Pt1 Se4 Sn1 (C2/m, monoclinic) was studied in HSE06+D3(BJ), where its calculated widest DOS gap near the Fermi level EF equals 0.798 eV and its calculated HOMO-LUMO gap equals 0.798 eV. Hf1 Pt1 S8 Sn2 (P3m1, trigonal) was studied in HSE, where its calculated widest DOS gap near the Fermi level EF equals 1.562 eV and its calculated HOMO-LUMO gap equals 1.562 eV. Within rVV10, Ga-site vanadium in Ga1 S1 (R-3m, rhombohedral) (1 in 14) is found to have a calculated widest DOS gap near the Fermi level EF of 0.806 eV and a calculated HOMO-LUMO gap of 0.806 eV. Measurements on Ga1 S1 (3-layer polytype, R-3m) find a band gap of 2.55 eV (film, room-temperature photoluminescence). Within WC, Te-site Si in zinc blende CdTe (25% Si) is found to have a calculated widest DOS gap near the Fermi level EF of 0.657 eV and a calculated HOMO-LUMO gap of 0.000 eV. Experiment gives undoped CdTe (cubic, F-43m) a band gap of 1.45 eV. Rb-site Cs in Cl4 F2 Pd1 Rb2 (C2/m, monoclinic) (1 in 8) was studied in r²SCAN+D3(BJ), where its calculated widest DOS gap near the Fermi level EF equals 1.526 eV and its calculated HOMO-LUMO gap equals 1.526 eV. Within r²SCAN+D3(BJ), Zn substituting for In (site 2 of 4) in InGaN2 (Cm) (1 in 8) is found to have a calculated widest DOS gap near the Fermi level EF of 0.889 eV and a calculated HOMO-LUMO gap of 0.000 eV. In experiments on In0.5Ga0.5N (alloy, wurtzite, P63mc), the band gap is 1.75 eV (film, 295 K, optical absorption). Within N12-SX, Hf1 Mg2 O4 (I41/amd, tetragonal) is found to have a calculated widest DOS gap near the Fermi level EF of 6.432 eV and a calculated HOMO-LUMO gap of 6.432 eV. Within HSE, Zn-site Cd in a sheet of S1 Se1 Sn1 Zn1 (1 in 9) is found to have a calculated widest DOS gap near the Fermi level EF of 2.515 eV and a calculated HOMO-LUMO gap of 2.515 eV.